When SiO2 (P42/mnm) is measured, the highest zone-centre phonon is 966.2 cm⁻¹ (Raman). When SiO2 (silica) [I-4, no. 82] is calculated with r2SCAN (remark: without LO-TO splitting), the highest Γ-point phonon frequency is 1191 1/cm. We ran MACE-MPA-0 (machine-learned potential) on La3FeBi [R3m, no. 160] (+1% isotropic strain within the (0001) plane) (remark: without LO-TO splitting) and found that its highest Γ-point phonon frequency is 103 1/cm. As measured, Sr2Nb2O7 (Cmc21) has a highest zone-centre phonon of 864.9 cm⁻¹ (300 K, Raman scattering). When layered perovskite strontium pyroniobate [Cmc2_1, no. 36] is calculated with HSE06 (remark: without LO-TO splitting), the highest Γ-point phonon frequency is 882 1/cm. When NbSTe [P3m1, no. 156] is calculated with rVV10 (remark: without LO-TO splitting), the highest Γ-point phonon frequency is 321 1/cm. We ran r2SCAN on CaSc2ZrO6 [R3, no. 146] (under 2.5 GPa pressure) (remark: without LO-TO splitting) and found that its highest Γ-point phonon frequency is 673 1/cm. We ran PET-OMat-S (machine-learned potential) on ordered Sr0.5Ca1.5Zn [P4mm, no. 99] (remark: without LO-TO splitting) and found that its highest Γ-point phonon frequency is 163 1/cm. When BrF3 (bromine trifluoride) [Cmc2_1, no. 36] is calculated with PBEsol+D3 (remark: without LO-TO splitting), the highest Γ-point phonon frequency is 597 1/cm. We ran HSE06 on ordered Si0.125Ge0.875 [P-4m2, no. 115] (under 2 GPa pressure) (remark: without LO-TO splitting) and found that its highest Γ-point phonon frequency is 414 1/cm. When MgBeSn2P2As2 [P1, no. 1] (+2% isotropic strain within the (001) plane) is calculated with r2SCAN (remark: without LO-TO splitting), the highest Γ-point phonon frequency is 496 1/cm. Experimentally, AgAlO2 (R-3m) has a highest zone-centre phonon of 711 cm⁻¹ (3-layer polytype, powder, Raman). We ran r2SCAN on delafossite silver aluminate [R-3m, no. 166] (remark: without LO-TO splitting) and found that its highest Γ-point phonon frequency is 713 1/cm. When B4PAs2Sb [R3m, no. 160] is calculated with GFN1-xTB (tight binding) (remark: without LO-TO splitting), the highest Γ-point phonon frequency is 769 1/cm. We ran PET-MAD-S 1.6 (machine-learned potential) on TiIrZn2 [F-43m, no. 216] (remark: without LO-TO splitting) and found that its highest Γ-point phonon frequency is 249 1/cm. We ran Stillinger-Weber (force field) on Cd2HgSe3 [Imm2] (remark: without LO-TO splitting) and found that its highest Γ-point phonon frequency is 251 1/cm. We ran MACE-MPA-0 (machine-learned potential) on LuZr3N4 [Pm-3m, no. 221] (remark: without LO-TO splitting) and found that its highest Γ-point phonon frequency is 450 1/cm. When Nb3Co [Fm-3m, no. 225] is calculated with HISS (remark: without LO-TO splitting), the highest Γ-point phonon frequency is 260 1/cm. When Fr2AgAsCl6 [Fm-3m, no. 225] is calculated with PBEsol (remark: without LO-TO splitting), the highest Γ-point phonon frequency is 259 1/cm. When ordered InP0.8As0.2 [Imm2, no. 44] is calculated with r2SCAN (remark: without LO-TO splitting), the highest Γ-point phonon frequency is 335 1/cm. When Cu2HgSiSeS2Te [Cm, no. 8] (uniaxial [100] strain of -1.5%) is calculated with r2SCAN (remark: without LO-TO splitting), the highest Γ-point phonon frequency is 458 1/cm. When Al2BPAs2 [P3m1, no. 156] (under 9 GPa pressure) is calculated with r2SCAN (remark: without LO-TO splitting), the highest Γ-point phonon frequency is 694 1/cm. We ran optB88-vdW on 3R-niobium diselenide (+1% isotropic strain within the (0001) plane) (remark: without LO-TO splitting) and found that its highest Γ-point phonon frequency is 263 1/cm. When K2MgH3F [Immm, no. 71] (under 3 GPa pressure) is calculated with PBEsol (remark: without LO-TO splitting), the highest Γ-point phonon frequency is 1398 1/cm. When TaSnS2Se2 [P3m1] is calculated with rVV10 (remark: without LO-TO splitting), the highest Γ-point phonon frequency is 330 1/cm. We ran PET-OMat-S (machine-learned potential) on Ge3Sn3C2 [Pmm2] (remark: without LO-TO splitting) and found that its highest Γ-point phonon frequency is 666 1/cm. As measured, BeTe (F-43m) has a highest zone-centre phonon of 461 cm⁻¹ (film, Raman scattering). When wurtzite BeTe [P63mc] (at 4 GPa) is calculated with GFN1-xTB (tight binding) (remark: without LO-TO splitting), the highest Γ-point phonon frequency is 690 1/cm. We ran MACE-MPA-0 (machine-learned potential) on MgAc2O4 [I4/mmm, no. 139] (remark: without LO-TO splitting) and found that its highest Γ-point phonon frequency is 621 1/cm. When CdB2O4 [Cccm] (-1.6% uniaxial strain along [100]) is calculated with r2SCAN (remark: without LO-TO splitting), the highest Γ-point phonon frequency is 1271 1/cm. We ran r2SCAN on ordered Hf0.5Zr0.5GeO4 [I-4m2, no. 119] (+3% isotropic strain within the (100) plane) (remark: without LO-TO splitting) and found that its highest Γ-point phonon frequency is 875 1/cm. We ran PBEsol on ordered K2Sr2As0.5P0.5Bi [I4mm, no. 107] (remark: without LO-TO splitting) and found that its highest Γ-point phonon frequency is 190 1/cm. When TiZn2Si [P4/mmm] (-2% biaxial strain in the (001) plane) is calculated with MACE-MPA-0 (machine-learned potential) (remark: without LO-TO splitting), the highest Γ-point phonon frequency is 339 1/cm. We ran r2SCAN on Y5Co4Cu [P4/mmm, no. 123] (remark: without LO-TO splitting) and found that its highest Γ-point phonon frequency is 194 1/cm. When Sn3GeS2Se6 [P3m1] (+1.6% biaxial strain in the (0001) plane) is calculated with r2SCAN+D3(BJ) (remark: without LO-TO splitting), the highest Γ-point phonon frequency is 321 1/cm. We ran PET-OMAD-S (machine-learned potential) on K2HfCl4Br2 [I4/m] (remark: without LO-TO splitting) and found that its highest Γ-point phonon frequency is 307 1/cm.